r2SCAN+rVV10 predicts that ScSiS3 (P-31m) has a formation energy per atom of -1.40 eV/atom.

r2SCAN gives CaZn2Ge2 (I4/mmm) a formation energy per atom of -0.37 eV/atom.

r2SCAN gives trigonal LiSrAlF6 (P-31c) a formation energy per atom of -3.87 eV/atom.

r2SCAN gives NaCa2PbSe3Br (Pmmm) a formation energy per atom of -1.67 eV/atom.

r2SCAN+U gives orthorhombic IrV3O8 (Pmmm) a formation energy per atom of -2.08 eV/atom.

r2SCAN gives IrGe (Pnma) a formation energy per atom of -0.34 eV/atom. In the lab, it shows a formation enthalpy of -66.2 kJ/mol, or -0.343 eV per atom (by direct synthesis calorimetry).

r2SCAN predicts that Si-III has a formation energy per atom of 0.19 eV/atom.

r2SCAN gives trigonal Li4CaC18As (P3m1) a formation energy per atom of -0.16 eV/atom.

r2SCAN predicts that BaSc3Te6 (C2/m) has a formation energy per atom of -1.48 eV/atom.

r2SCAN gives triclinic Ge2W3O13 (P1) a formation energy per atom of -2.07 eV/atom.

r2SCAN predicts that hexagonal MoBe2C2 (P6_3/mmc) has a formation energy per atom of -0.24 eV/atom.

r2SCAN predicts that orthorhombic RhSnSbO6 (Cmmm) has a formation energy per atom of -1.48 eV/atom.

r2SCAN predicts that orthorhombic Li2BaTe2 (Pnma) has a formation energy per atom of -1.54 eV/atom.

r2SCAN gives monoclinic Ca3(AsO4)2 (P2_1/c) a formation energy per atom of -2.47 eV/atom. Experimentally, Ca3(AsO4)2 (R3c) has a formation enthalpy of -3298.7 kJ/mol (single crystal, 298 K).

r2SCAN predicts that orthorhombic Cs2AgNbTe4 (Fddd) has a formation energy per atom of -0.85 eV/atom.

PBE0 gives CaAlNbO5 (Cc) a formation energy per atom of -3.08 eV/atom.

PBEsol predicts that trigonal YZrTiN3 (P3m1) has a formation energy per atom of -1.85 eV/atom.

r2SCAN+rVV10 predicts that OsMo2Te4 (P-1) has a formation energy per atom of -0.28 eV/atom.

r2SCAN+rVV10 predicts that tetragonal BeAl2SiN4 (I-4) has a formation energy per atom of -1.53 eV/atom.

r2SCAN predicts that La6YCd (Fm-3m) has a formation energy per atom of -0.06 eV/atom.

r2SCAN gives orthorhombic Fe2Co2AlB4 (Immm) a formation energy per atom of -0.28 eV/atom.

r2SCAN predicts that B20 RuSi has a formation energy per atom of -0.66 eV/atom. Measurements on RuSi (phase not stated) find a formation enthalpy of -67 kJ/mol (298 K).

r2SCAN gives La7BiP3S3 (R3) a formation energy per atom of -2.02 eV/atom.

r2SCAN gives hexagonal Y3Be3Al2Si (P-62m) a formation energy per atom of -0.40 eV/atom.